crystal	space group	method	volume [Å3/atom]	expt.
A15 HgTi3	#223	DFT (r2SCAN)	17	volume 17.44 Å³/atom (diffraction)
TiS	#187	DFT (r2SCAN)	15	TiS (R-3m): volume 14.86 Å³/atom (diffraction)
Zn4BaGeAs2	#123	DFT (r2SCAN)	21	-
BeTaHfSi	#11	DFT (r2SCAN)	15	-
AlFeSr2O6	#123	r2SCANh	11	-
MgSeO3	#62	r2SCAN+rVV10	11	-
BaMnF5	P212121	r2SCAN+U	14	volume 14.30 Å³/atom (diffraction)
V5GaC2	Immm	DFT (r2SCAN)	11	-